{"compound": "tetragonal TiNiAl2", "space_group": "I4/mmm", "system": "uniaxial strain ε = +1.5% along [001]", "method": "MEAM (force field)", "remark": "doubtful: it relaxed to a cell whose proportions differ from the given one's by over 8%", "lowest optical phonon at the zone centre (negative if imaginary) [cm⁻¹]": 124.3}
{"compound": "TaW2Mo2C5", "space_group": "P3m1", "method": "r2SCAN meta-GGA", "volume [Å³/atom]": 10.6}
{"compound": "wurtzite InAs", "expt.": "InAs (P63mc): highest zone-centre phonon = 217.2 cm⁻¹ (nanostructure, 78 K, Raman scattering)", "method": "DFT-LDA", "remark": "without LO-TO splitting", "highest zone-center phonon [cm-1]": 220}
{"compound": "rhombohedral TiOF", "space_group": "R-3m", "system": "(0001) biaxial strain, ε = +0.5%", "method": "DFT (PBEsol)", "magnetic moment [μB/atom]": 0.33}
{"compound": "rock-salt AlAs", "space_group": "Fm-3m", "method": "rSCAN", "density of states within about 0.2 eV of the Fermi level [states/eV per atom]": 0.355, "mean Fermi velocity [10⁵ m/s]": 7.285, "energy relative to the zinc blende structure [meV/atom]": 370.1}
{"compound": "tetragonal Hf2PtNiGe2", "space_group": "P-4m2", "method": "r2SCAN meta-GGA", "hole mass (harmonic mean over directions) [m_e]": 0.399}
{"compound": "monoclinic PbCdS2", "space_group": "Cm", "method": "DFT (PBEsol)", "density [g/cm³]": 7.058, "mean distance to the nearest neighbour [Å]": 2.760, "lattice constant a [Å]": 20.75, "lattice constant b [Å]": 4.001, "lattice constant c [Å]": 6.917, "β of the conventional cell [°]": 109.4}
{"compound": "CoAuSe4", "space_group": "P21/c", "system": "-2% biaxial strain in the (001) plane", "method": "DFT (PBE)", "lattice constant a [Å]": 6.377, "lattice constant b [Å]": 5.894, "lattice constant c [Å]": 6.154, "density [g/cm³]": 8.218, "mean distance to the nearest neighbour [Å]": 2.431, "shortest distance from Au to its first shell of neighbours [Å]": 2.617}